Simulation summary

crystal	symmetry	system	measured	theory	remark	result
tetragonal CsSc$_{2}$As$_{2}$	I4/mmm	-	-	r2SCAN+rVV10	-	volume 31.7 Å³ per atom
orthorhombic SmTiO$_{3}$	Pnma	-	-	r2SCAN	-	volume 11.9 Å³ per atom
cubic Zr$_{3}$NbAs$_{4}$	Pm$\bar{3}$m	-	-	r2SCAN	-	magnetic moment 0.00 μB per atom
monoclinic Sc$_{5}$Rh$_{2}$	C2/c	-	-	r2SCAN	-	bulk modulus 83 GPa
Zn3BeS4	P-43m	-	-	r2SCAN+rVV10	-	shear modulus 41 GPa; Young's modulus 107 GPa
monoclinic Sc$_{3}$SbSe$_{2}$	C2/c	(131) slab	-	r2SCAN	-	adsorption energy of whole H2 in r2SCAN -0.18 eV
rhombohedral AgF$_{2}$	R$\bar{3}$m	-	AgF2 (alpha-AgF2, Pbca): band gap 2.2 eV (ceramic, spectroscopic ellipsometry)	HSE06	-	calculated band gap 0.69 eV
W7Te2S12	Cm	-	-	vdW-DF3-opt2	-	magnetic moment 0.00 μB per atom
orthorhombic TiNbMn$_{2}$Si$_{2}$	Pmn2$_{1}$	-	-	r2SCAN	-	volume 14.1 Å³ per atom
rhombohedral Ir$_{2}$Si$_{3}$S$_{3}$	R$\bar{3}$	-	-	r2SCAN	-	bulk modulus 148 GPa
tetragonal MgBe$_{3}$Se$_{4}$	P$\bar{4}$m2	-	-	HSE06	-	calculated band gap 3.51 eV
monoclinic NiFe$_{2}$(PO$_{4}$)$_{2}$	P2$_{1}$/c	neutral oxygen-site vacancy (V$_\text{O}$), oxygen chemical potential at its upper limit	-	r2SCAN+U	-	formation energy 4.88 eV
TiMnSb	Pnma	-	-	r2SCAN	-	density 6.78 g/cm³; energy above competing phases 17 meV/atom; cohesive energy 3.87 eV/atom; states at Fermi level 0.29 per eV per atom
orthorhombic WB	Pnma	-	WB (I41/amd): bulk modulus 381 GPa (powder, radial X-ray diffraction in a diamond anvil cell to 36 GPa)	r2SCAN	-	bulk modulus 356 GPa
MgMoB4	Immm	-	-	r2SCAN	-	density 5.13 g/cm³; energy above competing phases -3 meV/atom; cohesive energy 5.70 eV/atom; states at Fermi level 0.22 per eV per atom
Sr3Ir2O7	C2/c	(100) surface	-	r2SCAN	-	ionization energy 2.15 eV
cubic Ta$_{6}$FeIr	Pm$\bar{3}$	(111) slab	-	r2SCAN	on (111), next to Ta	barrier to splitting gaseous CH4 in r2SCAN 0.28 eV; energy of CH4's fragments side by side in r2SCAN -1.08 eV
L21 Au$_{2}$HfIn	-	(110) slab	-	r2SCAN	-	work function 4.62 eV
tetragonal TaTe$_{4}$	P4/ncc	-	-	r2SCAN+rVV10	-	density 7.76 g/cm³; energy above competing phases -21 meV/atom; cohesive energy 3.97 eV/atom; states at Fermi level 0.15 per eV per atom
trigonal CsAlW$_{2}$O$_{8}$	P$\bar{3}$m1	-	-	r2SCAN+rVV10	-	formation energy -2.57 eV per atom
trigonal Ca$_{3}$Ga$_{3}$TaSi$_{2}$O$_{14}$	P321	-	-	r2SCAN	-	magnetic moment 0.00 μB per atom
hexagonal CuVMo$_{2}$N$_{4}$	P$\bar{6}$m2	-	-	r2SCAN	-	bulk modulus 298 GPa
orthorhombic CaLaAlSi	Amm2	-	-	PBEsol	-	magnetic moment 0.00 μB per atom
SiC	Pnnm	-	SiC (3C, F-43m): smallest direct gap 6.0 eV (298 K); SiC (phase not stated): density 3.16 g/cm³ (ceramic, 293 K, sintered)	HSEsol	-	calculated least direct gap 3.70 eV; density 3.23 g/cm³; energy above competing phases 42 meV/atom
triclinic Cu$_{21}$Mn$_{3}$Si$_{3}$O$_{12}$(PO$_{4}$)$_{5}$	P1	-	-	r2SCAN	-	Young's modulus 61 GPa
monoclinic KSc$_{3}$In$_{2}$Se$_{2}$S$_{4}$	C2/m	-	-	r2SCAN+rVV10	-	volume 23.4 Å³ per atom
TaGaAs	P4/nmm	-	-	PBEsol	-	calculated band gap 0.00 eV
trigonal MgNi$_{8}$Pt$_{19}$Ag$_{8}$	P$\bar{3}$m1	-	-	r2SCAN	the magnetic order is undecided	largest atomic moment 1.15 μB; magnetisation 0.00 T; size of the spin polarisation at Fermi level 0.00 %; lead of parallel spins over the best other order -2 meV per magnetic atom
Y3Cd2Ga4Ge2	P-3m1	-	-	r2SCAN	-	formation energy -0.58 eV per atom
rhombohedral BaSrPt	R$\bar{3}$m	-	-	vdW-DF-cx	-	volume 34.0 Å³ per atom
monoclinic SrBeF$_{4}$	P2$_{1}$/c	-	-	r2SCAN	-	formation energy -3.93 eV per atom
tetragonal AlTiNbO$_{6}$	I4	-	-	r2SCAN	-	mean surface energy of the equilibrium shape 0.60 J/m²; share of the equilibrium shape on its main form of face 72 %; flatness of the equilibrium shape 1; formation energy of a 5 nm particle -2.988 eV per atom